Computed values

MS2 gives rutile HfO₂ (space group No. 136) (remark: doubtful: it includes the strain energy of another functional's geometry) an energy per atom referenced to the P21/c structure of 51.76 meV per atom.

RPBE+D3 predicts that SnMg₂GeO₆ (space group No. 146) (+0.75% shear strain between [0001] and [11-20]) has a calculated minimum direct band gap of 3.211 eV.

LAK gives Nb₂Ti₂HfN₅ (space group No. 160) (remark: doubtful) an average DOS within approximately ±0.2 eV of the Fermi level of 0.369 states/eV per atom.

r2SCAN+rVV10 gives InCu (space group No. 166) an average DOS within approximately ±0.2 eV of the Fermi level of 0.379 states/eV per atom.

GGA-PBE predicts that Nb₂Hf₅N₇ (space group No. 12) has an atomic volume of 11.5 Å³ per atom.

optB88-vdW predicts that Ti₂HfBa₃O₉ (space group No. 123) (remark: doubtful) has a harmonic mean of the directional hole effective masses of 1.232 m_e.

GGA-PBE predicts that CaSO4 (space group Pmn21) (remark: doubtful) has a harmonic mean of the directional hole effective masses of 3.861 m_e.

GGA-PBE gives vacancy-ordered double perovskite PbCs₂Cl₆ (space group No. 225) (+1.5% uniaxial strain along [111]) an average electron effective mass of 0.64 m_e.

GGA-PBE predicts that SbBO3 (space group P21/m) has an atomic volume of 14.7 Å³ per atom.

PET-OMAD-S (machine-learned potential) predicts that Sn₂Cu₅Ag (space group No. 6) has an atomic volume of 14.6 Å³ per atom.

CHGNet 0.3.0 (machine-learned potential) predicts that B2 RuAl (space group Pm-3m) (+2% biaxial strain in the (111) plane) has a frequency of the lowest Γ-point optical mode (negative values denote imaginary frequencies) of 118.5 cm⁻¹.

GGA-PBEsol predicts that TiHfSrBaO₆ (space group No. 129) (-2.25% biaxial strain in the (001) plane) has a calculated minimum direct band gap of 1.798 eV.

WC predicts that TaCr₃CN₃ (space group No. 156) (+0.8% uniaxial strain along [0001]) has an average DOS within approximately ±0.2 eV of the Fermi level of 0.414 states/eV per atom.

PBEsol+U predicts that CuLiS (space group No. 216) (at 12 GPa) has an atomic volume of 12.4 Å³ per atom.

GGA-PBE predicts that ordered In₀.₇₅Ga₀.₂₅Te (space group No. 97) (at 0.5 GPa) has an atomic volume of 31.3 Å³ per atom.

Experiment gives FeF2 (P42/mnm) a bulk modulus of 103.7 GPa (298 K, from measured elastic constants). r²SCAN predicts that rutile-type FeF₂ has an incompressibility of 113 GPa.

GGA-PBE gives HfN (space group No. 194) (at 5 GPa) (remark: without LO-TO splitting) a maximum zone-center phonon frequency (no LO-TO splitting) of 664 cm⁻¹.

GGA-PBEsol gives Ga3AlP4 (space group P3m1) (+2% uniaxial strain along [0001]) an average electron effective mass of 0.29 m_e.

GGA-PBEsol gives ZrTi₂VN₄ (space group No. 10) (+1% biaxial strain in the (010) plane) a distance from titanium to the furthest atom in its first coordination sphere of 2.155 Å and a lattice strain perpendicular to the (010) planes of -0.639 %.

MS2 predicts that ordered Na₀.₇₅Rb₀.₂₅F (space group No. 65) (Imma order with 42% unlike pairs) (remark: doubtful: it includes the strain energy of another functional's geometry) has a heat of formation of -2.55 eV/atom.

HSE gives a sheet of WPCl (remark: doubtful) an ionisation energy of 6.88 eV.

LDA predicts that SnHfS₂Se₂ (space group No. 10) (remark: without LO-TO splitting) has a maximum zone-center phonon frequency (no LO-TO splitting) of 309 cm⁻¹.

r²SCAN predicts that NiAs₂ (space group No. 225) has a frequency of the lowest Γ-point optical mode (negative values denote imaginary frequencies) of 156.5 cm⁻¹.

GGA-PBE predicts that InNbS₂ (space group No. 187) (remark: without LO-TO splitting) has a maximum zone-center phonon frequency (no LO-TO splitting) of 419 cm⁻¹.

GGA-PBEsol gives Ba2AuSbTe4 (space group Pmmm) (remark: doubtful) an average DOS within approximately ±0.2 eV of the Fermi level of 0.276 states/eV per atom.

r²SCAN gives Ni₂PdFe (space group No. 160) (-3% uniaxial strain along [0001]) a calculated bandgap of 0.00 eV.

LDA predicts that Sn₃SSeTe (space group No. 156) (on the lattice of Pb3SSeTe) has a mean nearest-neighbor separation of 2.926 Å and a mean distance between the tin site and the 6 closest atoms of 3.049 Å.

r²SCAN predicts that CuMg₄Se₅ (space group No. 139) has an average DOS within approximately ±0.2 eV of the Fermi level of 0.310 states/eV per atom.

HSE06@PBE predicts that MoK₃I₆ (space group No. 225) has a highest spin moment of any atom of 2.332 Bohr magnetons.

r²SCAN predicts that Ga6P3As2Sb (space group P1) has an atomic volume of 22.4 Å³ per atom.

GGA-PBE gives ordered Sn₀.₈₇₅Si₀.₁₂₅ (space group No. 215) an a-axis lattice constant of 6.510 Å, a mass per unit volume of 5.170 g/cc and a mean nearest-neighbor separation of 2.756 Å.

r²SCAN predicts that Pt₆GeSi₂ (space group No. 174) (-1% uniaxial strain along [0001]) has an a-axis lattice constant of 6.559 Å, a c of 3.581 Å, a mass per unit volume of 16.17 g/cc, a mean nearest-neighbor separation of 2.464 Å, a shortest bond length from Ge to its first coordination sphere of 2.418 Å and a distance from germanium to the furthest atom in its first coordination sphere of 2.418 Å.